Simulation summary

A neutral B monovacancy in Al3As5B2 (space group Cm, #8) (30 atoms per supercell, pure elements as reference) was studied in vdW-DF-cx (remark: doubtful: it includes the strain energy of another functional's geometry), where its E_form equals 1.47 eV.
Within r²SCAN+rVV10, a Cl-on-Te substitution (site 1 of 3) in a sheet of SeTe3W2 (1 out of 18) (remark: doubtful) is found to have a workfunction of 3.49 eV.
ZnGa2SeTe3 (space group P1) was studied in HSEsol, where its atomic volume equals 28.0 Å3/atom.
BaGa3InMg (space group P3m1, #156) was studied in DFT-HSE06 (remark: doubtful: it includes the strain energy of another functional's geometry), where its heat of formation equals -0.33 eV atom⁻¹.
Within PBEsol+SOC, the (001) face of NpS (neptunium monosulfide) (space group Fm-3m, #225) (10.8 Å thick film) is found to have a surface energy γ of 1.20 J m⁻².
Within DFT-HSE06, the Al2Sn4Sr3 (010) surface (space group C2/m, #12) (9.1 Å thick film) (remark: doubtful: this k-mesh is coarse for a metal) is found to have a workfunction of 3.36 eV.
BNU (space group Cmcm, #63) was studied in DFT-r2SCAN, where its atomic volume equals 11.4 Å3/atom. Experiment gives BNU (Cmcm) a volume of 11.75 Å³/atom (diffraction).
the As2GaIn3N2 (010) surface (space group Cm, #8) (3.8 Å thick film) was studied in HISS, where its conduction band minimum below the vacuum level equals 3.33 eV.